Q: What does PBEsol give for ordered Hf<sub>0.75</sub>Zr<sub>0.25</sub>O<sub>2</sub> (space group P-42m) (-2% uniaxial strain along [001])?
A: The static permittivity is 54.7.

Q: What does PBEsol0 give for hexagonal BiK<sub>3</sub> (space group P6<sub>3</sub>/mmc)?
A: The theoretical band gap is 1.16 eV.

Q: What does rSCAN give for IrW<sub>3</sub>Ti<sub>4</sub>Si<sub>8</sub> (space group Pm) (at 8 GPa) (remark: doubtful: it relaxed to a cell whose proportions differ from the given one's by over 8%)?
A: The density of states within about 0.4 eV of the Fermi level is 0.561 states/eV per atom.

Task: estimate the revPBE+D3(BJ) result for Al<sub>2</sub>BiLaO<sub>6</sub> (space group R32) (-1.5% biaxial strain in the (0001) plane).
Answer: theoretical smallest direct gap 2.615 eV

Measurements on PbTe (Fm-3m) find a volume of 29.18 Å³/atom (diffraction).
Q: What does PBEsol give for rock-salt PbTe (space group Fm-3m)?
A: The volume is 33.4 Å³ per atom.

Task: estimate the MACE-MPA-0+D3(BJ) (machine-learned potential) result for CuAu-ordered GaAlN2 (space group P-4m2) (-2% biaxial strain in the (001) plane).
Answer: energy relative to the unstrained cell 7.200 meV/atom and mean in-plane stress, positive in tension -5.398 GPa

Task: estimate the LDA result for ordered Mg<sub>0.25</sub>Cd<sub>0.25</sub>Zn<sub>0.5</sub>Se (space group P3m1).
Answer: energy of formation -0.71 eV per atom

Q: What does PBE+U give for PbEuMg (space group Pnma)?
A: The lattice constant a is 8.193 Å, the lattice constant b is 4.974 Å and the lattice constant c is 8.946 Å.

Q: What does GW (G₀W₀@PBE) give for ordered ZnS<sub>0.25</sub>Se<sub>0.5</sub>Te<sub>0.25</sub> (space group P3m1) (+1.6% biaxial strain in the (0001) plane)?
A: The theoretical band gap is 1.24 eV.

Q: What does GFN1-xTB (tight binding) give for MoSeS (space group P-3m1) (+1.2% biaxial strain in the (0001) plane) (remark: doubtful: it relaxed to a cell whose proportions differ from the given one's by over 8%)?
A: The energy relative to the unstrained cell is 2.861 meV/atom and the mean in-plane stress, positive in tension is 1.947 GPa.

Q: What does PBE give for CsRbBr2 (space group P-3m1)?
A: The energy of formation is -1.84 eV per atom.

Q: What does PBE give for Al<sub>4</sub>Pd<sub>4</sub>ZrSr (space group P4mm) (on the lattice of SrZrPd4Ga4)?
A: The mean distance to the nearest neighbour is 2.621 Å and the mean distance from the Al site to its first shell of neighbours is 2.532 Å.

Q: What does Stillinger-Weber (force field) give for a 2D slab of ordered WS<sub>1.5</sub>Se<sub>0.5</sub> (+2% biaxial strain in its plane)?
A: The energy relative to the unstrained cell is 10.71 meV/atom and the mean in-plane stress, positive in tension is 2.821 N/m.

Q: What does MACE-MPA-0 (machine-learned potential) give for ScYLa<sub>2</sub>O<sub>6</sub> (space group P3m1)?
A: The energy of formation is -3.53 eV per atom.

Task: estimate the PW91 result for a 2D slab of ordered W<sub>0.5</sub>Mo<sub>0.5</sub>O<sub>3</sub> (remark: doubtful).
Answer: ionization potential 8.00 eV

Measurements on PdTe2 (P-3m1) at ambient pressure find a volume of 23.90 Å³/atom (113 K, diffraction).
Task: estimate the MACE-MPA-0 (machine-learned potential) result for PdTe<sub>2</sub> (space group Pa-3) (at 1 GPa).
Answer: volume 24.6 Å³ per atom

Task: estimate the PBEsol result for CdAc4HgGe2 (space group R-3m).
Answer: theoretical band gap 0.00 eV

Task: estimate the PBE result for SrSn3Te4 (space group Pm-3m).
Answer: bulk modulus 38 GPa

Experiment gives Fe0.5Pd0.5 (alloy, Fm-3m) a saturation moment per atom of 1.604 μB.
Q: What does PBEsol give for FePd (space group Pm-3m) (remark: not the ground state)?
A: The net moment is 1.68 μB per atom.

Q: What does PBEsol give for Ni<sub>9</sub>PtFe<sub>2</sub> (space group P4/mmm)?
A: The lattice constant a is 3.532 Å, the lattice constant c is 10.54 Å, the density is 10.55 g/cm³, the mean distance to the nearest neighbour is 2.455 Å, the shortest distance from Ni to its first shell of neighbours is 2.441 Å and the longest distance from Ni to its first shell of neighbours is 2.562 Å.

In experiments on LuLaO3 (Pnma), the optical gap is 5.6 eV (at an unstated temperature, on a single crystal).
Q: What does HSE06 give for LuLaO<sub>3</sub> (space group P3m1)?
A: The theoretical band gap is 5.71 eV.

Task: estimate the PBEsol result for NiCaSi<sub>2</sub>O<sub>6</sub> (space group C2/c).
Answer: largest spin moment on one atom 1.646 μB

Experimentally, unstrained Si3N4 (P31c) has a volume of 10.49 Å³/atom (diffraction).
Q: What does PBEsol give for α-Si<sub>3</sub>N<sub>4</sub> (+0.5% biaxial strain in the (0001) plane)?
A: The volume is 10.6 Å³ per atom.

Q: What does PET-MAD-S 1.6 (machine-learned potential) give for InCuTe<sub>2</sub> (space group C2/m) (remark: without LO-TO splitting)?
A: The top optical phonon is 145 cm⁻¹.